Computed values

[GW (G₀W₀@PBE)] half-Heusler ZrNiSn (space group F-43m), biaxially strained by +1% in the (001) plane: calculated band gap = 0.96 eV; vs observed: unstrained ZrNiSn (half-Heusler, F-43m): band gap 0.5 eV (single crystal, angle-resolved photoemission spectroscopy)
[mBJ] SnSi2O6 (space group C2) (remark: doubtful): m_h* (harmonic average over directions) = 3.594 m_0
[PBE+D3(BJ)] InGa3Se2S2 (space group P3m1), +3% uniaxial strain along [1-100], other dimensions held: ⟨d_NN⟩ = 2.466 Å, d_min(In–first shell) = 2.515 Å, longest In bond length in the first coordination shell = 2.629 Å
[SevenNet-0 (machine-learned potential)] Na₃YF₆ (space group Fm-3m): atomic volume = 16.8 Å3/atom
[DFT-r2SCAN] In₄Ga₂P₃As₃ (space group Cm), uniaxial strain ∥ [001]: +2%: longest P bond length in the first coordination shell = 2.595 Å, strain averaged over the two transverse directions = -0.657 %
[DFT-PBE] Y₂ScTiO₆ (space group I4/m): magnetization M = 0.08 μB/atom
[DFT-PBEsol] NaThCuS3 (space group Cmcm): bulk elastic modulus = 38 GPa
[DFT-r2SCAN] W₃FeB₈ (space group P3m1): DOS within ~0.4 eV of E_F = 0.254 states/eV per atom, spin polarization near the Fermi level = -14.14 %, maximum local spin moment = 1.914 Bohr magnetons
[PET-OMat-S (machine-learned potential)] WTeMo₂O₁₂ (space group P4), biaxially strained by -0.75% in the (100) plane: atomic volume = 13.5 Å3/atom
[DFT-r2SCAN] ordered Hf₀.₅Zr₀.₅S₂, 2D sheet, uniaxial Δa/a_0 = +1.2%, with a the shortest lattice vector: E_vac − E_VBM = 6.78 eV
[AM05] KH (space group Fm-3m): effective mass of electrons = 0.51 m_0
[DFT-r2SCAN] Ga₃O₄ (space group Fd-3m), uniaxial strain ∥ [001]: +0.8%: atomic volume = 10.9 Å3/atom
[rev-vdW-DF2] BP (space group P-6m2): heat of formation = -0.02 eV atom⁻¹; vs observed: BP (cubic, F-43m): formation enthalpy -27.6 kcal/mol (298 K)
[DFT-PBEsol] ZrTi3Si4 (space group P21/m): atomic volume = 15.3 Å3/atom
[DFT-PBEsol] rock-salt ZnTe (space group Fm-3m): polycrystalline shear wave velocity = 1.805 km s⁻¹, Debye temperature derived from elastic moduli = 213.2 K; vs observed: ZnTe (zincblende, F-43m): Debye temperature 223 K (from elastic constants, low-temperature limit)
[DFT-PBEsol] SnTi₂N₂O (space group I4mm): lowest zone-center optical phonon frequency (negative if imaginary) = 55.06 cm⁻¹
[LAK] MgZn (space group Pm-3m), on the lattice of AgZn: DOS within ~0.2 eV of E_F = 0.266 states/eV per atom, average Fermi velocity = 12.94 10⁵ m/s
[PET-MAD-S 1.6 (machine-learned potential)] Pt₂CuAl (space group P4/mmm), biaxially strained by -0.5% in the (100) plane: atomic volume = 13.8 Å3/atom
[DFT-r2SCAN] GeAsSe, 2D sheet (remark: without LO-TO splitting): maximum zone-center phonon frequency (no LO-TO splitting) = 329 cm⁻¹
[PET-MAD-S 1.6 (machine-learned potential)] Pd₄Al₃Ge (space group R3): atomic volume = 14.6 Å3/atom
[DFT-PBEsol] MgReSbBi (space group I4/mmm), at 1 GPa: calculated band gap = 0.00 eV
[DFT (LDA)] Cu₂SeI₂ (space group Pmmm): DOS within ~0.2 eV of E_F = 0.999 states/eV per atom
[DFT-PBE] TaTiC₂ (space group P6₃mc), at 5 GPa: DOS within ~0.2 eV of E_F = 0.522 states/eV per atom
[DFT-r2SCAN] fcc La: C44 = 14.50 GPa, Poisson's ratio (Voigt–Reuss–Hill average) = 0.301, polycrystalline P-wave velocity = 2.407 km s⁻¹, polycrystalline shear wave velocity = 1.284 km s⁻¹, Debye temperature derived from elastic moduli = 128.4 K; vs observed: C44 18 GPa (fcc), Poisson's ratio 0.28 (fcc, polycrystal, derived from measured elastic moduli), Debye temperature 140 K (β, 0 K, calorimetric); La (hexagonal, P63/mmc): longitudinal speed of sound 2770 m/s, or 2.77 km/s (293 K); La (α, P63/mmc): transverse speed of sound 1.54 km/s